PET-MAD-S 1.6 (machine-learned potential) run on CuInS2 [P3m1] finished: cell volume per atom = 21.2 Å³ per atom [experiment: CuInS2 (I-42d): volume 21.20 Å³/atom (diffraction)]
PBE+D3(BJ) run on InTe [C2/m] finished: cell volume per atom = 30.5 Å³ per atom [experiment: InTe (Fm-3m): volume 29.22 Å³/atom (diffraction)]